Computed values

GGA-PBEsol predicts that LaInN₂ (P4/mmm) has a volume of 16 Å³ per atom.

GGA-PBE gives Sn₄S₇Se (R3m) (+1% uniaxial strain parallel to [0001]) an electron band mass of 0.44 m0.

r²SCAN gives GaAlN₂ (R3m) a ΔEf of -1.2 eV per atom.

HSE06@PBE gives InGaO₃ (Cm) a theoretical band-gap energy of 2.5 eV. When InGaO3 (β-Ga2O3 type, C2/m) is measured, the band gap is 3.3 eV (approximate).

GGA-PBE gives n = 2 Ruddlesden–Popper Sr₃Ti₂O₇ (uniaxially strained by -2.4% along [110], zero transverse strain) a theoretical band-gap energy of 1.9 eV. Experiment gives unstrained Sr3Ti2O7 (layered perovskite, I4/mmm) a band gap of 3.2 eV.

GGA-PBE predicts that Y₂CdZrO₆ (P2₁/c) (remark: doubtful) has a harmonic average of the effective mass of holes over crystal directions of 1.290 m0.

GGA-PBEsol gives CuAuZn2Ge2 (R3m) (-1% uniaxial strain along [0001]) a cell parameter a of 4.152 Å, a c of 20.43 Å, a density of 8.762 g cm⁻³, a nearest-neighbor distance averaged over all atoms of 2.479 Å, a shortest bond length from Ge to its first coordination sphere of 2.416 Å and a longest Ge bond length in the first coordination shell of 3.099 Å.

GGA-PBE predicts that TiPtS₄ (P2/m) (remark: doubtful: it includes the strain energy of another functional's geometry) has a ΔEf of -0.9 eV per atom.

r²SCAN gives NiCuSn (P3m1) a mean density of states in a window of roughly ±0.2 eV centred on EF of 0.554 states/eV per atom.

GGA-PBEsol predicts that CaHgI₃ (R3c) has a ΔEf of -1.1 eV per atom.

GGA-PBEsol gives Pt2SnSi (Pmn21) (-2% biaxial strain in the (001) plane) a volume of 17 Å³ per atom.

PET-OMat-S (machine-learned potential) gives Cd₇ZnSe₈ (P3m1) (shear strain of +2.4% between the [112̄0] and [0001] directions) a strain-induced change in total energy of 0.744 meV/atom and a shear stress of 0.345 GPa.

LDA+U predicts that CuPt2O3 (I4/mmm) has a mean density of states in a window of roughly ±0.2 eV centred on EF of 0.555 states/eV per atom.

GGA-PBE gives CsO (Immm) (+3% uniaxial strain parallel to [001]) a harmonic average of the effective mass of holes over crystal directions of 2.048 m0.

GGA-PBE gives In₄P₂AsSb (Pm) a wavenumber of the lowest-lying optical phonon at the Brillouin zone centre (negative if imaginary) of 34.54 1/cm.

PET-MAD-S 1.6+D3(BJ) (machine-learned potential) gives Cs₂LiLuCl₆ (Fm3̄m) (P = 1.5 GPa) a volume of 26 Å³ per atom.

Stillinger-Weber (force field) gives Zn₄SSe₂Te (Pmm2) (+1% uniaxial strain parallel to [100]) a volume of 24 Å³ per atom.

MACE-MPA-0 (machine-learned potential) predicts that Mo₆NiSe₈ (R3̄) has a volume of 20 Å³ per atom.

LDA predicts that Co₃Fe (Pm3̄m) has a volume of 10 Å³ per atom.

rSCAN gives Sn₃SiO₈ (Immm) a harmonic average of the effective mass of holes over crystal directions of 1.435 m0.

GGA-PBEsol gives In₂ScAlO₆ (P4/mmm) a mean density of states in a window of roughly ±0.2 eV centred on EF of 0.367 states/eV per atom.

GGA-PBEsol predicts that TaNbCN (P3m1) (+2.4% equibiaxial strain in (0001)) has a cell parameter a of 3.082 Å, a c of 5.369 Å, a density of 11.28 g cm⁻³, a nearest-neighbor distance averaged over all atoms of 2.219 Å, a shortest bond length from Nb to its first coordination sphere of 2.216 Å and a longest Nb bond length in the first coordination shell of 2.249 Å.

GGA-PBE predicts that La2NiZnS6 (R-3) (+2% biaxial strain in the (0001) plane) has a DOS at the Fermi level of 0.489 states/eV per atom, a strain-induced change in total energy of 5.842 meV/atom and a mean in-plane normal stress in the tension-positive convention of 2.361 GPa.

GGA-PBE gives LaYV₈B₂ (P6/mmm) a cell parameter a of 5.516 Å and a c of 7.078 Å.

GGA-PBEsol gives Mn₃Co₆Ga₂Sn (P3̄m1) (-3.6% uniaxial strain parallel to [0001]) (remark: doubtful) a strain-induced change in total energy of 18.25 meV/atom.

GGA-PBEsol predicts that Ti₃VO₈ (C2/m) (+3% uniaxial strain parallel to [010]) has a cell parameter a of 9.049 Å, a b-axis lattice constant of 5.997 Å, a c of 4.520 Å, a density of 4.368 g cm⁻³, a nearest-neighbor distance averaged over all atoms of 1.932 Å and a shortest bond length from Ti to its first coordination sphere of 1.947 Å.

GGA-PBE gives InAlAsBi (R3m) (in the InAlAsSb lattice) a wavenumber of the lowest-lying optical phonon at the Brillouin zone centre (negative if imaginary) of 34.21 1/cm.

GGA-PBE predicts that Ga₂Al₃P₂As₃ (Imm2) (-2% equibiaxial strain in (100)) has a harmonic average of the effective mass of holes over crystal directions of 0.232 m0, a strain-induced change in total energy of 8.883 meV/atom and a mean in-plane normal stress in the tension-positive convention of -3.162 GPa.

GGA-PBE gives NiAs-type TiTe (P6₃/mmc) a volume of 21 Å³ per atom. As measured, it has a volume of 20.34 Å³/atom (diffraction).

GGA-PBE predicts that B₂AsSb (P4̄m2) (+1% equibiaxial strain in (001)) (remark: without LO-TO splitting) has a highest phonon wavenumber at q = 0 (without LO–TO splitting) of 646 1/cm.

r²SCAN predicts that H₂ZnSO₅ (P1̄) (-2.4% equibiaxial strain in (100)) has a theoretical band-gap energy of 5.4 eV.

GGA-PBE predicts that FeNiB₂ (Pmc2₁) (-0.75% uniaxial strain parallel to [100]) (remark: doubtful) has a mean density of states in a window of roughly ±0.2 eV centred on EF of 0.311 states/eV per atom.